When GaAl₂As₃ (C222) is calculated with mBJ, the theoretical bandgap energy is 2.09 eV.
When HfTaW4 (Cmmm) is calculated with DFT (PBEsol), the theoretical bandgap energy is 0.00 eV.
We ran DFT-LDA on MoPd2 (Immm) and found that its theoretical bandgap energy is 0.00 eV.
When AgZn₂InO₄ (I-42m) is calculated with HSE06 hybrid DFT, the theoretical bandgap energy is 1.20 eV.
We ran GW (G₀W₀@PBE) on 6R-lead iodide (R-3m) and found that its theoretical bandgap energy is 3.17 eV. Measurements on PbI2 (hexagonal, P-3m1) find a band gap of 2.3 eV (300 K, direct).
When CsRbAuCl (F-43m) is calculated with r2SCAN0, the theoretical bandgap energy is 4.81 eV.
We ran HSE06 hybrid DFT on Cs₄Ca₂Te₃S (Cm) (+3% shear strain between [001] and [010]) and found that its theoretical bandgap energy is 3.00 eV.
When Hg₂Zn₃STe₄ (R3m) is calculated with DFT (PBEsol), the theoretical bandgap energy is 0.00 eV.
When CrIr₅ (Cmmm) (on the lattice of CrCu5) is calculated with HSEsol, the theoretical bandgap energy is 0.00 eV.
We ran HSEsol+SOC on Mg2BeSe3 (Cc) and found that its theoretical bandgap energy is 3.56 eV.
When CaYAsS (R3m) is calculated with r2SCAN meta-GGA, the theoretical bandgap energy is 0.70 eV.
We ran HSE06 hybrid DFT on Sr₃Zn₃BiAs₂H₃ (R3) (at 2.5 GPa) and found that its theoretical bandgap energy is 1.90 eV.
When Y₂TeSe₃ (P-4m2) is calculated with DFT (PBEsol), the theoretical bandgap energy is 0.00 eV.
We ran r2SCAN meta-GGA on silicon disulfide (I4/mcm) and found that its theoretical bandgap energy is 0.00 eV.
When Fr₂KBiH₂F₄ (I4/mmm) is calculated with HSE06 hybrid DFT, the theoretical bandgap energy is 3.17 eV.
When ScGaAlN₃ (I4mm) (-1.6% uniaxial strain along [001]) is calculated with PBE0, the theoretical bandgap energy is 2.70 eV.
When Sr₂Mg₂Au₂SiGe₃ (C2) is calculated with DFT (PBEsol), the theoretical bandgap energy is 0.00 eV.
We ran HSEsol on V₆Nb (R-3) (on the lattice of Ta6Nb) and found that its theoretical bandgap energy is 0.00 eV.
When Nb2Ni (Fmmm) is calculated with HSE06 hybrid DFT, the theoretical bandgap energy is 0.00 eV.
We ran MS2 on NbRhSn (F-43m) and found that its theoretical bandgap energy is 0.87 eV.
We ran HSE06 hybrid DFT on silver aluminum sulfide (P-4m2) and found that its theoretical bandgap energy is 2.69 eV. Measurements on AgAlS2 (I-42d) find a band gap of 3.13 eV (single crystal, room-temperature gap).
When Sr₂Ca₄P₃At₃ (C2/m) is calculated with HSE06 hybrid DFT, the theoretical bandgap energy is 2.48 eV.
When YGe₂NbO₈ (I-4) is calculated with HSE06 hybrid DFT, the theoretical bandgap energy is 4.50 eV.
When Pb2STe (Pmn21) is calculated with r2SCAN+rVV10, the theoretical bandgap energy is 0.64 eV.
When TiTaNb (I4mm) is calculated with AM05, the theoretical bandgap energy is 0.00 eV.
We ran HISS on PtPdSn₄ (P4/mmm) and found that its theoretical bandgap energy is 0.00 eV.
We ran HSE06 hybrid DFT on Al₃GaN₄ (Amm2) and found that its theoretical bandgap energy is 4.55 eV. In the lab, Al3GaN4 (alloy, P63mc) shows a band gap of 5.2 eV (film, doped, 295 K, photoluminescence).
When ScAl₃N₄ (Amm2) (-2.4% uniaxial strain along [010]) is calculated with mBJ, the theoretical bandgap energy is 4.18 eV.
When Cd₃SSe₂ (P3m1) is calculated with M06-2X, the theoretical bandgap energy is 4.00 eV.
We ran HSE06 hybrid DFT on In2GaN3 (P-3m1) (-0.75% uniaxial strain along [0001]) and found that its theoretical bandgap energy is 1.51 eV.
We ran GLLB-SC on InAl₂Sb₃ (Imm2) and found that its theoretical bandgap energy is 1.68 eV.
When WFe₂Ni (P4/mmm) (at 7.5 GPa) is calculated with PBEsol+DMFT, the theoretical bandgap energy is 0.00 eV.